DFT results

ZrGeO4 in Pmn21; CHGNet 0.3.0 (machine-learned potential); lowest q = 0 optical phonon frequency ν_opt (minus sign if imaginary): 97.65 cm-1
ordered Sn₀.₂₅Ge₀.₇₅ in #156; PET-OMat-S (machine-learned potential); mean atomic volume: 27.1 Å3/atom
BaHfNi₄Al₆ intermetallic in #191, -1% uniaxial strain along [1-100]; PBEsol; density of states within about 0.4 eV of the Fermi energy: 0.578 states/eV per atom; strain-induced change in total energy: 0.217 meV per atom; uniaxial stress σ (positive in tension): -1.073 GPa
Ba2ScNbO6 in Pmm2; SevenNet-0 (machine-learned potential); enthalpy of formation: -3.07 eV per atom
TiCu intermetallic in #187; PBEsol; unit-cell edge length a: 2.655 Å; unit-cell parameter c: 4.527 Å; mass density: 6.695 g cm⁻³; average nearest-neighbor distance: 2.655 Å [measured: TiCu (amorphous): density = 6.25 g/cm³]
ordered Mg₀.₄Zn₀.₆O in #8, -2.4% biaxial strain in the (001) plane; PBEsol (remark: doubtful); hole effective mass mh* harmonically averaged over directions: 0.710 m_0
AcH2 in Fm-3m, -1.5% uniaxial strain along [111]; SevenNet-l3i5 (machine-learned potential); lowest q = 0 optical phonon frequency ν_opt (minus sign if imaginary): 710.5 cm-1
vanadium chromium nitride VCrN₂ in #25; PET-OMat-S (machine-learned potential); bulk elastic modulus: 381 GPa
Bi₂Lu₂AsCl in #156; PBE+D3(BJ); enthalpy of formation: -0.65 eV per atom
CuInTe2 in I-42d, +1.5% biaxial strain in the (100) plane; TASK; calculated bandgap energy: 0.71 eV [measured: unstrained CuInTe2 (chalcopyrite, I-42d): band gap = 0.95 eV (298 K)]
vanadium(III) chloride in #148; PBE+D3(BJ); density of states within about 0.2 eV of the Fermi energy: 0.946 states/eV per atom; DOS spin polarization near EF: 100 %; largest on-site spin moment: 1.851 μ_B
TaMn2B6 in P6/mmm; MACE-MPA-0 (machine-learned potential); enthalpy of formation: -0.45 eV per atom
TiO2 in Fd-3m; Buckingham (force field); mean atomic volume: 25.5 Å3/atom [measured: TiO2 (P42/mnm): volume = 10.41 Å³/atom (diffraction)]
Sb₂Te₂ClI in #156; GLLB-SC; conduction-band effective mass: 0.21 m_0
vanadium platinum silicide VPtSi in #216; r2SCAN; enthalpy of formation: -0.54 eV per atom
niobium molybdenum nitride NbMoN₂ in #164, P-3m1 order with 25% unlike pairs; PBE; unit-cell edge length a: 2.896 Å; unit-cell parameter c: 5.758 Å; mass density: 8.610 g cm⁻³; average nearest-neighbor distance: 2.197 Å